Compound  Space group  System  Theory  Remark  Result  expt.
AgSn  Pmma, orthorhombic  on the lattice of AgAl  PBEsol  -  near-Fermi-level density of states (DOS, window half-width ≈ 0.2 eV) 0.315 states/eV per atom; average band velocity magnitude at EF 10.62 10⁵ m/s; directionally averaged bare plasma frequency 9.090 eV; directionally averaged resistivity–mean free path product 8.041 10⁻¹⁶ Ω m²  -
β-magnesium pyrovanadate  -  -3% biaxial strain in the (010) plane  r2SCAN  -  strain energy Es 12.38 meV atom⁻¹; average in-plane stress (tensile positive) -5.519 GPa  -
Cd3Zn2S4Se  R3m  -  LDA  -  V/N 22.6 Å³ per atom  -
CoPt2Cu3  Cmcm, orthorhombic  -  HSE06  doubtful  ΔE_mix vs. P63/mmc CoCu and P63/mmc PtCu -39.47 meV atom⁻¹  -
Na2Pd3O4  Immm, orthorhombic  -  r2SCAN  -  frequency of the lowest Γ-point optical mode (negative values denote imaginary frequencies) 77.06 cm⁻¹  -
Zn3Al  R-3m  -  PBEsol  -  bulk modulus B 84 GPa  -
Pb2Sn2Se2TeS  Cm, monoclinic  -0.8% uniaxial strain along [010]  HSE06  -  theoretical E_gap 0.51 eV  -
Sr2NH  R3m  -  HSE06  -  V/N 20.0 Å³ per atom  -
Zr2Se  P6_3/mmc, hexagonal  -  TM  -  V/N 21.5 Å³ per atom  Zr2Se (Pnnm): volume 19.98 Å³/atom (diffraction)
CsTiO6Cl  P312, trigonal  -  LDA  -  one-third of the trace of the high-frequency dielectric tensor 4.029; long-wavelength refractive index n∞ averaged over polarisation directions 2.007  -
AuCuInGaTeSe3  P1  -  PBEsol  -  V/N 25.4 Å³ per atom  -
K2AlH5  P4/mmm, tetragonal  -  LDA  -  directional harmonic mean hole mass ⟨1/mh*⟩⁻¹ 0.737 m0; Voigt–Reuss–Hill shear modulus 18.37 GPa; E_Hill 44.27 GPa; elastic stiffness c11 49.78 GPa; elastic stiffness c12 1.69 GPa  -
MgNbIrZn  F-43m, cubic  -  SevenNet-0 (machine-learned potential)  -  formation energy -0.31 eV per atom  -
Sr2TeCl2  P-3m1, trigonal  -  AFQMC  -  cohesion energy 4.192 eV per atom  -
orthorhombic PtSi  Pnma  -1.5% biaxial strain in the (100) plane  r2SCAN  -  frequency of the lowest Γ-point optical mode (negative values denote imaginary frequencies) -26.15 cm⁻¹  -
W7Ru  C2/m, monoclinic  -  AM05  -  near-Fermi-level density of states (DOS, window half-width ≈ 0.2 eV) 0.748 states/eV per atom  -
Ti2ZrRh  P4/mmm  -  vdW-DF3-opt2  -  theoretical E_gap 0.00 eV  -
Cd3ZnS2Te2  P3m1, trigonal  at 4.5 GPa  PBEsol  -  V/N 25.7 Å³ per atom  -
Nb2MoAu  Fm-3m, cubic  -  WC  -  near-Fermi-level density of states (DOS, window half-width ≈ 0.2 eV) 0.986 states/eV per atom; average band velocity magnitude at EF 3.312 10⁵ m/s  -
HfAg3S4  P-43m  -  PET-OMat-S (machine-learned potential)  -  formation energy -0.55 eV per atom  -
Zn2Ge2P3Sb  C2, monoclinic  on the lattice of Zn2Ge2P3As  PBEsol  doubtful  static dielectric constant ε0 15.6  -
BeMg2O3  Imm2, orthorhombic  -  HSE06  doubtful  directional harmonic mean hole mass ⟨1/mh*⟩⁻¹ 1.123 m0  -
YInSe2  R-3m  -  r2SCAN  -  formation energy -1.52 eV per atom  -
Ag2ZnGeS4  I-42m  -  PBEsol  -  formation energy -0.37 eV per atom  Ag2ZnGeS4 (phase not stated): formation enthalpy -449.2 kJ/mol (298.15 K, from equilibrium with GeS, GeS2 and ZnS, extrapolated from about 500 K, EMF of galvanic cells)